Simulation summary

## trigonal KAc2SbTe2 (P-3m1, #164), (01-13) slab
r2SCAN+rVV10 results
surface energy: 0.49 J/m2

## orthorhombic Ac3P2S (Immm, #71), (001) slab
r2SCAN+rVV10 results
surface energy: 1.06 J/m2

## Hf6Ta3Sn4C6 (P-3m1)
r2SCAN meta-GGA results
energy above competing phases: 47 meV/atom
states at Fermi level: 0.31 per eV per atom

## monoclinic ScSeS (C2/m, #12), neutral scandium vacancy defect, Sc-rich
r2SCAN meta-GGA results
defect formation energy: 6.50 eV

## rhombohedral Ba7Zn2In4Sn6Br2 (R-3m, #166), face: (1 0 13)
r2SCAN+rVV10 results
mean surface energy of the equilibrium shape: 0.30 J/m²
share of the equilibrium shape on its main form of face: 73 %
flatness of the equilibrium shape: 4.75
elongation of the equilibrium shape: 1
formation energy of a 5 nm particle: -0.806 eV per atom
share of the equilibrium shape on {1 0 13}: 0.00 %

## trigonal Ti9In4C6 (P-3m1, #164), (0001) slab
r2SCAN meta-GGA results
surface energy: 0.61 J/m2

## rhombohedral ordered Ba0.375Ca0.625Te (R-3m, #166)
r2SCAN+rVV10 results
shear modulus: 23 GPa
Young's modulus: 57 GPa

## triclinic BeAl15Hf7AsO40 (P1, #1)
r2SCAN0 results
density: 5.70 g/cm³

## rhombohedral Ti4Au6N3 (R-3m, #166)
r2SCAN meta-GGA results
bulk modulus: 184 GPa

## CdZn2Sn3N6 (P31m)
HSE06 hybrid DFT results
computed band gap: 1.36 eV

## orthorhombic YTeBr (Pnma, #62)
r2SCAN+rVV10 results
energy of formation: -1.83 eV/atom

## Lu7AgGe4O20 (P-1)
r2SCAN meta-GGA results
bulk modulus: 94 GPa

## Ce2MnN3 (Immm)
DFT (PBEsol) results
computed band gap: 0.00 eV

## monoclinic HgBe7Te8 (Pm, #6)
r2SCAN+rVV10 results
net moment: 0.00 μB/atom

## tetragonal SrNi2B2C (I4/mmm, #139), (110) slab, spin polarization neglected
r2SCAN meta-GGA results
surface energy: 1.27 J/m2

## monoclinic PbO2 (P2/m, #10)
r2SCAN meta-GGA results
volume: 14.8 Å³/atom
expt.: PbO2 (P42/mnm): volume = 13.88 Å³/atom (diffraction)

## triclinic WO3
DD-RSH-CAM with spin-orbit coupling results
computed excess of the least direct gap over the band gap by DD-RSH-CAM: 0.00 eV

## Cs15CuPd8I16Cl32 (Cm), (101) surface
r2SCAN meta-GGA results
surface energy: 0.11 J/m2

## rhombohedral Pb3Sc4O12 (R3, #146)
r2SCAN meta-GGA results
volume: 12.4 Å³/atom

## layered hexagonal MgMoN2, (0001) slab
r2SCAN meta-GGA results
surface energy: 2.76 J/m2

## CsCuHfSe3 (Cmcm)
r2SCAN, harmonic results
lowest optical phonon at Γ (negative if imaginary) by r2SCAN: 26 cm⁻¹
highest phonon at Γ without the LO shift by r2SCAN: 214 cm⁻¹
lowest phonon among the waves that double the cell (negative if imaginary) by r2SCAN: 16 cm⁻¹
most imaginary phonon (negative, or 0 if there is none) by r2SCAN: 0 cm⁻¹
top of the phonon spectrum by r2SCAN: 221 cm⁻¹
mean phonon frequency by r2SCAN: 121 cm⁻¹

## orthorhombic Ba3Ga2N4 (Pnna, #52)
r2SCAN+rVV10 results
density: 6.24 g/cm³
energy above competing phases: -30 meV/atom
cohesive energy: 4.34 eV/atom
expt.: density = 6.148 g/cm³ (orthorhombic, calculated from X-ray cell)

## NaCu5Cd2Ga4 (P4/mbm), (101) surface
r2SCAN meta-GGA results
surface energy: 0.80 J/m2

## orthorhombic Nb3MoInB4 (Immm, #71)
r2SCAN+rVV10 results
bulk modulus: 202 GPa

## orthorhombic Ba2Sr2GeTe2 (Fdd2, #43), neutral tellurium vacancy defect
r2SCAN+rVV10 results
change of the net moment by a vacancy: 0.00 μB

## tetragonal Cs4Ca3I10 (I4/mmm, #139)
r2SCAN+rVV10 results
bulk modulus: 16 GPa

## tetragonal CuBe2AlTe4 (I-42m, #121)
HSE06 hybrid DFT results
computed least direct gap: 2.45 eV
computed band gap with spin-orbit coupling: 2.07 eV

## orthorhombic Li5InTe3 (Cmcm, #63)
r2SCAN+rVV10 results
energy of formation: -0.99 eV/atom

## monoclinic Li2C5O5·2H2O (C2/c, #15)
r2SCAN+rVV10 results
density: 1.83 g/cm³
energy above competing phases: 177 meV/atom
cohesive energy: 5.05 eV/atom

## orthorhombic MnInCrS4 (Imma, #74)
r2SCAN meta-GGA results
shear modulus: 33 GPa
Young's modulus: 87 GPa

## orthorhombic Pt4CuAg2Au5 (Amm2, #38)
r2SCAN meta-GGA results
density: 17.41 g/cm³
energy above competing phases: 92 meV/atom
cohesive energy: 4.12 eV/atom
states at Fermi level: 0.42 per eV per atom

## trigonal Rb2Mg3Mo6O16 (P-3m1, #164)
r2SCAN meta-GGA results
elongation of the equilibrium shape: 1
flatness of the equilibrium shape: 4.14
share of the equilibrium shape on its main form of face: 67 %
mean surface energy of the equilibrium shape: 0.57 J/m²
formation energy of a 5 nm particle: -2.192 eV per atom
sphericity of the equilibrium shape: 0.67